DFT results

lead zirconate titanate 50/50 [I4mm, no. 107] by HSE06 with spin-orbit coupling -> E$_g$ (HSE06+SOC) 3.10 eV, valence-band-edge spin splitting calculated with HSE06 13 meV, linear-in-k spin-splitting parameter of the valence band edge from HSE06 0.42 eV Å, HSE06 Rashba fraction of the VBM spin texture 84 %, HSE06 VB-edge uniaxial spin fraction 87 %, overall single-axis fraction of the VBM spin texture (HSE06) 50 %
ordered AlSb$_{0.5}$P$_{0.5}$ [I$\bar{4}$2d, no. 122] by HSE06 with spin-orbit coupling -> E$_g$ (HSE06+SOC) 1.70 eV, spin-orbit split-off energy Δ$_{SO}$ (HSE06) 0.414 eV, valence-band-edge spin splitting calculated with HSE06 0.000 meV, linear-in-k spin-splitting parameter of the valence band edge from HSE06 0.12 eV Å, HSE06 Rashba fraction of the VBM spin texture 0.00 %, HSE06 VB-edge uniaxial spin fraction 50 %
epsilon-indium(II) selenide by HSE06 with spin-orbit coupling -> E$_g$ (HSE06+SOC) 1.12 eV, valence-band-edge spin splitting calculated with HSE06 0.000 meV, linear-in-k spin-splitting parameter of the valence band edge from HSE06 0.00 eV Å, HSE06 Rashba fraction of the VBM spin texture 0.00 %, CB-edge spin splitting Δ$_c$ from HSE06 0.000 meV, linear spin-splitting coefficient at the conduction band minimum (HSE06) 0.00 eV Å; vs experiment: band gap 1.31 eV (4 K, near-band-edge photoluminescence peak)